Computed values

r2SCAN+D4 predicts that Cu2ZnHfTe4 (P-42m, no. 111) has a net spin moment of 0.00 μB/atom.
VASP (PBEsol with hybrid band edges) predicts that gallium-doped silicon with a dopant concentration of 10^20 cm⁻³, grown at 1200 °C under a hydrogen partial pressure of 10^−2.5 bar and subsequently annealed at 400 °C has a log₁₀ of the valence-band hole concentration in cm⁻³ of 20.00, a log10 of the solubility limit in cm⁻³ of 20.04 and a supersaturation in energy terms of -0.0254 eV.
r2SCAN gives hexagonal potassium hexafluorogermanate (P63mc, no. 186) a formation enthalpy of -3.00 eV per atom. In the lab, K2GeF6 (P-3m1) shows a formation enthalpy of -2603 kJ/mol, or -2.998 eV per atom (at 298 K, by solution calorimetry).
r2SCAN predicts that ScCu4In (F-43m, no. 216) has a formation enthalpy of -0.30 eV per atom.
r2SCAN gives Th3Al6H (P3m1, no. 156) a formation enthalpy of -0.46 eV per atom.
RPBE predicts that Rh3Pt/Ru(0001) at −2% strain, 200 °C, 10000 Pa has a lowest exchange energy E_ex with the second layer of 0.45 eV, an activation barrier for the O + H reaction of 1.05 eV and a barrier for the reaction of OH with atomic hydrogen of 0.67 eV.
r2SCAN+rVV10 gives CsBeBN2 (Pmc21, no. 26) an atomic volume of 14.5 Å³/atom.
r2SCAN+D4 predicts that Ag2ZnCl4 (Fddd, no. 70) has a formation enthalpy of -0.96 eV per atom.
r2SCAN predicts that Ta2MoB6 (P6/mmm, no. 191) has a net spin moment of 0.05 μB/atom.
r2SCAN predicts that Pd4Sb (I4/m) has a formation enthalpy of -0.34 eV per atom.
the learned potential PET-MAD (on structures that it relaxed and DFT didn't) gives rhombohedral LaOF (R-3m) (ion: Cu, by: interstitial) a MLIP-predicted E_m(Cu_i) of 1.40 eV and a 3D migration barrier of interstitial Cu (machine-learning potential) of 1.96 eV.
RPBE predicts that a (011)-oriented surface of NdZn2 (Imma, no. 74) has a RPBE activation energy for NH3 dissociation from the gas phase of 0.43 eV, a DFT-RPBE NH3 dissociation barrier relative to the adsorbed molecule of 1.03 eV, a transition-state energy E_TS for dissociative adsorption of NH3 with the RPBE functional of 0.43 eV, a RPBE molecular adsorption energy of NH3 of -0.60 eV and a RPBE energy of NH3 fragments coadsorbed on neighboring sites of -0.64 eV.